Q: What does PBEsol give for HgCdS2 (space group Cm)?
A: The formation energy from the elements is -0.39 eV per atom.

Task: estimate the PET-MAD-S 1.6 (machine-learned potential) result for TiWRu6Al4 (space group Pmma) (periodic 2/2 multilayer).
Answer: formation energy from the elements -0.66 eV per atom

Task: estimate the SOGGA result for Eu2Ir3Pt (space group R-3m).
Answer: formation energy from the elements -0.64 eV per atom

Task: estimate the LDA result for RuCoCuAl (space group P4mm) (remark: doubtful: it includes the strain energy of another functional's geometry).
Answer: formation energy from the elements -0.07 eV per atom

Q: What does r2SCAN+D3(BJ) give for Ca2VO3 (space group P-3m1) (remark: not the ground state; doubtful: it includes the strain energy of another functional's geometry)?
A: The formation energy from the elements is -2.90 eV per atom.

Task: estimate the r2SCAN result for BaSrCuO3 (space group Pmmn) (periodic 2/2 multilayer).
Answer: formation energy from the elements -2.24 eV per atom

Q: What does LDA give for BaSrCa2Ag2 (space group C2/m) (periodic 2/2 multilayer) (remark: doubtful: it includes the strain energy of another functional's geometry)?
A: The formation energy from the elements is -0.11 eV per atom.

Q: What does vdW-DF give for SrNiCu2 (space group R3m) (remark: doubtful: it includes the strain energy of another functional's geometry)?
A: The formation energy from the elements is -0.11 eV per atom.

Q: What does SG4 give for Ba4GeP (space group P4/mmm) (remark: doubtful: it includes the strain energy of another functional's geometry)?
A: The formation energy from the elements is -0.65 eV per atom.

Task: estimate the PET-MAD-S 1.6 (machine-learned potential) result for SrMg2AsP (space group Cmmm) (periodic 1/1 multilayer).
Answer: formation energy from the elements -1.03 eV per atom

Q: What does HSE06 give for CuGeAsTe (space group R3m) (remark: doubtful: it includes the strain energy of another functional's geometry)?
A: The formation energy from the elements is -0.09 eV per atom.

Task: estimate the vdW-DF3-opt1 result for VWIr4 (space group P2/m) (periodic 1/1 multilayer) (remark: doubtful: it includes the strain energy of another functional's geometry).
Answer: formation energy from the elements -0.32 eV per atom

Q: What does TM give for GeBiSe (space group C2/m) (remark: doubtful: it includes the strain energy of another functional's geometry)?
A: The formation energy from the elements is -0.07 eV per atom.

Task: estimate the PET-OMAD-S (machine-learned potential) result for Sc2TeSe (space group R3m).
Answer: formation energy from the elements -1.48 eV per atom

Task: estimate the PBEsol result for Fe2KSe2 (space group I4/mmm).
Answer: formation energy from the elements -0.49 eV per atom

Q: What does PET-OMAD-S (machine-learned potential) give for stannite copper cadmium germanium selenide (space group I-42m)?
A: The formation energy from the elements is -0.32 eV per atom.

Q: What does HSE06 give for Ta2WAl (space group P4/mmm)?
A: The formation energy from the elements is -0.18 eV per atom.

Q: What does WC give for NaCaSb (space group F-43m)?
A: The formation energy from the elements is -0.77 eV per atom.

Q: What does HSE06 give for HfTaSi (space group Ima2) (remark: doubtful: it includes the strain energy of another functional's geometry)?
A: The formation energy from the elements is -0.72 eV per atom.

Task: estimate the r2SCAN result for Al2SbAs (space group P-42_1m) (periodic 2/2 multilayer).
Answer: formation energy from the elements -0.35 eV per atom

Q: What does HSE06 give for KSbSTe (space group P21/m) (remark: doubtful: it includes the strain energy of another functional's geometry)?
A: The formation energy from the elements is -0.60 eV per atom.

Task: estimate the r2SCAN+D3(BJ) result for Mg4ZnHgAs4 (space group P3m1) (periodic 1/1 multilayer).
Answer: formation energy from the elements -0.52 eV per atom

Task: estimate the SCAN result for Cr6SnGe (space group P-3m1) (periodic 2/2 multilayer) (remark: doubtful: it includes the strain energy of another functional's geometry).
Answer: formation energy from the elements 0.16 eV per atom

Q: What does PET-OMat-S (machine-learned potential) give for NiCo3Al2 (space group P4/mmm)?
A: The formation energy from the elements is -0.32 eV per atom.

Q: What does SCAN give for α-ZrSi (space group Pnma) (remark: doubtful: it includes the strain energy of another functional's geometry)?
A: The formation energy from the elements is -0.97 eV per atom.
Experimentally, ZrSi (Pnma) has a formation enthalpy of -37 kcal/mol (FeB type, 298 K).

Task: estimate the LAK result for ZrNb2N (space group P4/nmm).
Answer: formation energy from the elements -0.88 eV per atom

Task: estimate the LDA result for GeAsSe (space group C2/m) (remark: doubtful: it includes the strain energy of another functional's geometry).
Answer: formation energy from the elements -0.07 eV per atom

Task: estimate the PBEsol result for Nb2Co2SiGe (space group P2_1/m) (periodic 2/2 multilayer).
Answer: formation energy from the elements -0.68 eV per atom

Q: What does HSE06 give for Ni2In3 (space group P-3m1)?
A: The formation energy from the elements is -0.26 eV per atom.
In the lab, it shows a formation enthalpy of -104 kJ/mol (at 298 K).

Task: estimate the MACE-MPA-0 (machine-learned potential) result for Zr2Ti2Ag (space group Cmme) (periodic 2/2 multilayer) (remark: doubtful: it relaxed to a cell whose proportions differ from the given one's by over 8%).
Answer: formation energy from the elements 0.00 eV per atom

Q: What does HSE06 give for FrKAu2Te2 (space group P-3m1)?
A: The formation energy from the elements is -0.72 eV per atom.

Q: What does PBEsol give for SrCaAg2AsP (space group P-3m1) (2 + 2 superlattice)?
A: The formation energy from the elements is -0.77 eV per atom.